Calculated properties

| Formula | Space group | Case | Functional | Remark | Result | experiment |
|---|---|---|---|---|---|---|
| PX-phase lead titanium oxide | - | -3.6% [001] uniaxial strain | r²SCAN | - | lattice parameter along the a axis 12.69 angstrom; c 3.654 angstrom; density ρ 6.842 g cm⁻³; mean nearest-neighbour distance 1.913 angstrom; shortest Pb–neighbor distance in the first coordination shell 2.247 angstrom; maximum first-shell bond length around lead 2.572 angstrom | unstrained PbTiO3 (I4/m): a = 12.385, c = 3.82 Å (293 K, synchrotron powder diffraction); unstrained PbTiO3 (macedonite, tetragonal, P4mm): density = 7.82 g/cm³ (natural mineral) |
| W₂Co₃Cu | #166 | using the Nb₂Co₃Cu cell parameters | AM05 | - | magnetic moment 0.31 μB per atom | - |
| CdAs2 | I4122 | -1% biaxial strain in the (110) plane | HSE06 | - | volume per atom 25.1 A^3/atom | - |
| Zr₂P₂Te | #71 | - | HSE06 | - | density of states N(E) averaged over approximately EF ± 0.2 eV 0.057 states/eV per atom | - |
| NaGaCl3Br | Cc | - | r²SCAN | - | effective mass of electrons 0.64 m0 | - |
| LaInS2 | R-3m | - | HSE06 | - | effective mass of electrons 1.15 m0 | - |
| Ca₃YNP₂ | #71 | - | r²SCAN+rVV10 | - | effective mass of electrons 0.29 m0 | - |
| LuB₂C₂ | #127 | shear strain of +4.5% between the [110] and [001] directions | LDA | - | density of states N(E) averaged over approximately EF ± 0.2 eV 0.162 states/eV per atom | - |
| Pb₂FeNbO₆ | #225 | - | TPSS | not the ground state | magnetic moment 0.50 μB per atom | - |
| Ge₃S₂Te₄ | #156 | under 4 GPa pressure | rev-vdW-DF2 | - | calculated E_gap 0.00 eV | - |
| In₂PAs | #115 | - | PBEsol | - | bulk modulus B0 61 GPa | - |
| SnC (tin monocarbide) | #166 | using the GeC cell parameters | TPSS | - | density of states N(E) averaged over approximately EF ± 0.2 eV 0.141 states/eV per atom | - |
| Fe₃Co₄Ge₂ | #164 | - | EV93 | - | magnetic moment 1.45 μB per atom | - |
| Sr₃Ta₂O₈ | #166 | uniaxial strain ∥ [11̄00]: +2%, transverse dimensions constant | r²SCAN | - | effective mass of electrons 0.44 m0 | - |
| Ta₃NbW₂Pt₂ | #25 | - | r²SCAN+rVV10 | - | formation enthalpy -0.33 eV per atom | - |
| SnVMoS₆ | #156 | under 4 GPa pressure | TASK | - | density of states N(E) averaged over approximately EF ± 0.2 eV 0.257 states/eV per atom; spin polarisation of the electronic states near the Fermi level 55.50 %; maximum local spin moment 1.440 Bohr magnetons | - |
| Sc₄AgNi₂Mg | #166 | - | r²SCAN+rVV10 | - | volume per atom 18.1 A^3/atom | - |
| Ta₃Co₇NiAl | #156 | - | PET-OMat-S (machine-learned potential) | - | C44 47.68 GPa; Voigt-Reuss-Hill Poisson ratio ν_VRH 0.337; longitudinal sound velocity vl (polycrystalline) 5.191 km/s; transverse wave speed cT in a polycrystalline solid 2.577 km/s; θD^el 371.3 K | - |
| Co₂Ag₃Cu₂ | #12 | - | EAM (force field) | - | bulk modulus B0 127 GPa | - |
| Ag (metallic silver) | #229 | under 7.5 GPa pressure | r²SCAN | - | density of states N(E) averaged over approximately EF ± 0.2 eV 0.263 states/eV per atom; average vF 14.53 10⁵ m/s | - |
| Sc₅YN₆ | #123 | - | PBEsol | without LO-TO splitting | highest optical phonon frequency at Γ 618 1/cm | - |
| TiV₃C₃ | #160 | -3% (0001) biaxial strain | PBEsol | - | volume per atom 9.6 A^3/atom | - |
| In₂GaAlSb₄ | #38 | +1% (001) biaxial strain | r²SCAN | without LO-TO splitting | highest optical phonon frequency at Γ 300 1/cm | - |
| ScAl₂Ga₂N₅ | #119 | - | r²SCAN | - | formation enthalpy -1.26 eV per atom | - |
| CuZnS₂ | #156 | - | PBEsol | - | R(589 nm) 4.163 %; refractive index at a wavelength of 589 nm 1.281; extinction coefficient k at 589 nm 0.379; refractive index at a wavelength of 193 nm 2.408; extinction coefficient k at 193 nm 1.793 | - |
| Mn₅Ga | #65 | +1% (001) biaxial strain | LDA | - | density of states N(E) averaged over approximately EF ± 0.2 eV 1.142 states/eV per atom; spin polarisation of the electronic states near the Fermi level 32.66 %; maximum local spin moment 2.469 Bohr magnetons | - |
| PrAgAl3 | I4mm | - | PET-OMat-S (machine-learned potential) | - | volume per atom 20.8 A^3/atom | - |
| Ag8Sn | I4/mmm | - | LDA | doubtful | density of states N(E) averaged over approximately EF ± 0.2 eV 0.229 states/eV per atom | - |
| TaPt₆Sn | #123 | - | PBEsol | without LO-TO splitting | highest optical phonon frequency at Γ 177 1/cm | - |
| LiNi₅ | #189 | - | PBEsol | - | density ρ 7.979 g cm⁻³; mean nearest-neighbour distance 2.432 angstrom; lattice parameter along the a axis 4.247 angstrom; c 4.001 angstrom; average distance from the Li site to its 12 nearest neighbors 2.463 angstrom | - |
| Sc₂AgCu₂ | #139 | - | PBEsol | - | density of states N(E) averaged over approximately EF ± 0.2 eV 0.594 states/eV per atom | - |
| VSe (vanadium(II) selenide) | #194 | +1.2% (101̄0) biaxial strain | PBEsol | not the ground state | magnetic moment 1.04 μB per atom | - |